Compound	Space group	Functional	Volume [Å³ per atom]	experimental value
MgHfN2	I41/amd, tetragonal	r2SCAN+rVV10	11.1	-
Li2PtIn	F-43m, cubic	DFT-r2SCAN	15.8	-
Sr2PdTiO6	C2/m, monoclinic	DFT-r2SCAN	12.0	-
KInCl3F	P6322, hexagonal	DFT-r2SCAN	31.0	-
Dy3Hg3Sn2	Cmcm, orthorhombic	DFT-r2SCAN	24.8	-
KAuSe2	P4/mbm, tetragonal	r2SCAN+rVV10	26.9	volume = 27.16 Å³/atom (diffraction)
Li3Rh	P-3m1, trigonal	r2SCAN+D4	13.8	-
K5Ba2P3	P63/mmc, hexagonal	r2SCAN+rVV10	33.0	-
TiWTc2	I4/mmm, tetragonal	DFT-r2SCAN	14.9	-
ullmannite nickel antimonide sulfide	-	r2SCAN+rVV10	17.2	volume = 16.95 Å³/atom (diffraction)
ordered Cs0.5Rb0.5Cl	P4/mmm, tetragonal	r2SCAN+rVV10	31.7	-
ordered Rb0.5K0.5Sn2	Cm, monoclinic	DFT-r2SCAN	35.4	-
Co3Cu2Be2Al2	I4mm, tetragonal	DFT-r2SCAN	10.4	-
Sr2Ag	I4/mmm, tetragonal	r2SCAN+rVV10	36.9	-
rock-salt mercury polonide	-	r2SCAN+rVV10	29.8	volume = 30.52 Å³/atom (diffraction)
Nb3SnH2	P42/mmc, tetragonal	DFT-r2SCAN	13.3	-